Simulation summary

1. layered lithium niobite, uniaxial strain ∥ [0001]: -3.6%, transverse dimensions constant: LDA reciprocal of the direction-averaged inverse hole effective mass 0.566 m0
2. L10 PtFe in P4/mmm, under 3 GPa: LDA (VWN) net magnetic moment μ 0.0 μB per atom [measured: PtFe (P4/mmm) at ambient pressure: net moment = 1.7 μB/atom]
3. La3ScO6 in R-3: SCAN calculated lowest direct band-gap energy E_dir 4.460 eV
4. Nb2FeB2 in Pmc21: PBE a-axis length 3.287 Å, b 5.901 Å, c-axis length 5.932 Å
5. Ge3Si7 in Imm2, -1.5% biaxial strain parallel to (001): GFN1-xTB (tight binding) (remark: doubtful: the gap is so narrow that the bands may be inverted) average electron effective mass 0.31 m0
6. stishovite (silica) in P42/mnm, under 2.5 GPa: PBE atomic volume 8 Å^3/atom [measured: SiO2 (P42/mnm) at ambient pressure: volume = 7.77 Å³/atom (diffraction)]
7. Bi2InSb3S9, sheet: r2SCAN+rVV10 (remark: doubtful) ionization potential (IP) 5.9 eV
8. zinc-blende SiGe in F-43m: PBEsol atomic volume 21 Å^3/atom
9. fluorite titanium dioxide in Fm-3m: MS2 E_form -3.0 eV/atom [measured: TiO2 (rutile, P42/mnm): formation enthalpy = -945 kJ/mol (298 K)]
10. barium manganite (BaMnO3) in R3m, +1.5% biaxial strain parallel to (0001): PBEsol calculated energy band gap 1.3 eV
11. NaCl-type copper(I) chloride: GW (G₀W₀@PBE) calculated energy band gap 1.2 eV [measured: CuCl (zincblende, F-43m): band gap = 3.4 eV]
12. Sn7ZnO8 in Cm, uniaxial strain ε = +2% along [100]: rev-vdW-DF2 average electron effective mass 0.48 m0
13. Sn3S2Se4 in R3, under 0.5 GPa: PBE+D3(BJ) min. optical phonon freq. at Γ (imag. as negative) 59.66 cm^-1
14. AgCl in Pm-3m: PBEsol density ρ 6.449 g cm⁻³, average nearest-neighbor distance 2.883 Å, a-axis length 3.329 Å, shortest distance between silver and a neighbouring atom 2.883 Å [measured: AgCl (cerargyrite, Fm-3m): density = 5.5 g/cm³ (specific gravity, rounded)]
15. Mg2Zn2S3Se in Pm: MACE-MPA-0 (machine-learned potential) atomic volume 23 Å^3/atom
16. Ti4TaC5 in R-3m: GFN1-xTB (tight binding) shear modulus (VRH average) 162.2 GPa, E_VRH 404.7 GPa, C11 490.7 GPa, C12 160.2 GPa, C13 164.1 GPa, C33 443.7 GPa
17. NbSeTe in P3m1: PBE+D3(BJ) atomic volume 23 Å^3/atom
18. Zn3InScO6 in R3m: BLYP calculated lowest direct band-gap energy E_dir 1.394 eV
19. PdPt3Se3Te in Pm, on the lattice of PdPt3S3Te: MACE-MPA-0 (machine-learned potential) (remark: without LO-TO splitting) maximum zone-center phonon frequency (no LO-TO splitting) 311 cm^-1
20. perovskite-type YRh3B in Pm-3m: LDA atomic volume 14 Å^3/atom [measured: volume = 14.44 Å³/atom (diffraction)]
21. cubic hafnia: revPBE (remark: doubtful: it includes the strain energy of another functional's geometry) relative total energy (P21/c phase taken as zero) 101.2 meV per atom
22. Ti2CoCu in P4/mmm: PET-OMat-S (machine-learned potential) C44 64.70 GPa, Voigt-Reuss-Hill Poisson ratio ν_VRH 0.376, isotropic aggregate VP 5.507 km s⁻¹, transverse acoustic velocity vT in polycrystalline form 2.455 km s⁻¹, Debye characteristic temperature from elastic data 344.2 K
23. bcc rubidium: r2SCAN+D3(BJ) DOS within ~0.2 eV of EF 0.822 states/eV per atom, Fermi velocity averaged over the Fermi surface 8.149 10⁵ m/s
24. SnGe2SiO8 in Immm, +4.5% uniaxial strain along [001]: SevenNet-0 (machine-learned potential) strain energy per atom 18.09 meV per atom, uniaxial stress (tension positive) 12.05 GPa